- Zn6S5Te (P3m1): HSE06@PBE computed largest Eg near the Fermi energy 0.937 eV, computed energy gap between occupied and unoccupied states 0.937 eV
- germanium oxide (P6422): PBE cell volume per atom 16.8 Å3/atom; vs measured: GeO2 (P42/mnm): volume = 9.23 Å³/atom (diffraction)
- cubic palladium diselenide(100) slab, 6.2 Å film: PBE vacuum work function 5.11 eV; vs measured: PdSe2 (puckered pentagonal layered, Pbca): work function = 4.88 eV (film, 20 layers, Kelvin probe force microscopy)
- TaSiC2 (R3m), Ga substituting for Si, 1 in 16: r2SCAN N(E) within ~0.4 eV of EF 0.313 states/eV per atom
- In2SeS (P3m1), sheet, 2 layers: PBE+D3(BJ) cleaving energy 0.32 J m-2
- Y2C2IBr, bromine-site tellurium in a sheet, 1 in 4: MACE-MPA-0 (machine-learned potential) substitutional energy 1.62 eV
- YNbO4 (P21): PBE hole effective mass mh* harmonically averaged over directions 1.798 m₀
- TiP2O7 (P21): PBE average bond length from Ti to its 6 closest atoms 1.959 Å
- MoSSe (P63mc), sheet, 2 layers: LDA hole effective mass mh* harmonically averaged over directions 1.044 m₀
- Hf2ZrTa3N6(10-10) slab (P-62m), 9.2 Å film: PET-OMat-S (machine-learned potential) γ_surf 2.12 J m-2
- RuO2 (P42/mnm), neutral O vacancy, 24-atom cell: PBEsol N(E) within ~0.4 eV of EF 0.700 states/eV per atom
- WMoS2Se2 (Cm), sheet, 1 layer: PBEsol E_vac − E_VBM 5.52 eV
- Si5C3SnGe (Cm): PBE heat of formation 0.24 eV per atom
- CaF2-type nickel disilicide: PET-OMat-S (machine-learned potential) arithmetic mean of the Voigt and Reuss shear moduli 39.30 GPa, polycrystalline Young's modulus (Hill) 107.9 GPa, C11 179.5 GPa, C12 123.5 GPa, C44 49.30 GPa
- Ge2CO2 (I-4m2): HSE06@PBE computed band gap 2.74 eV
- ThSiO4 (I41/amd): PBEsol hole effective mass mh* harmonically averaged over directions 1.242 m₀